DFT results

Within vdW-DF3-opt2, In2CaSiGe [C2/m] is found to have a calculated energy band gap of 0.00 eV.

magnesium indium tin arsenide (MgIn2SnAs4) [I-42m] (biaxially strained by +1.5% in the (001) plane) was studied in LDA (remark: doubtful: the gap is so narrow that the bands may be crossed or inverted), where its calculated energy band gap equals 0.02 eV.

Within HSE06, Zn3HgSeTe3 [Pmm2] (applied [100]–[010] shear of +1.12%) is found to have a calculated energy band gap of 1.19 eV.

Within SCAN, sodium strontium gallium fluoride (NaSrGaF6) [P312] is found to have a calculated energy band gap of 6.93 eV.

BaMgGe [P4/nmm] was studied in vdW-DF3-opt1, where its calculated energy band gap equals 0.00 eV.

Within r2SCAN, CdZn4Te5 [P3m1] (-1% biaxial strain in the (0001) plane) is found to have a calculated energy band gap of 1.38 eV.

Within GW (G₀W₀@HSE06), rubidium copper gold carbide (Rb2CuAuC4) [Pmmm] (at 0.5 GPa) is found to have a calculated energy band gap of 3.68 eV.

AlB2P3 [P3m1] (at 7.5 GPa) was studied in HSE03, where its calculated energy band gap equals 0.00 eV.

Within r²SCANh, ordered Si0.5Ge0.5O2 [P1] is found to have a calculated energy band gap of 6.13 eV.

indium gallium aluminum phosphide (In2GaAlP4) [Cm] (biaxially strained by -1.2% in the (100) plane) was studied in M06, where its calculated energy band gap equals 2.30 eV. Measurements on unstrained Al0.25Ga0.25In0.5P (alloy, F-43m) find a band gap of 2.25 eV (disordered alloy, at direct-indirect crossover composition).

Within HSE12s, white tin (tin) (-3.6% [100] uniaxial strain, lateral dimensions fixed) is found to have a calculated energy band gap of 0.00 eV. In experiments on unstrained Sn (I41/amd), the band gap is 0 eV (a metal, no gap).

Within HSE06, SrNi2Si2 [I4/mmm] (-3.6% biaxial strain in the (001) plane, other dimensions held) is found to have a calculated energy band gap of 0.00 eV.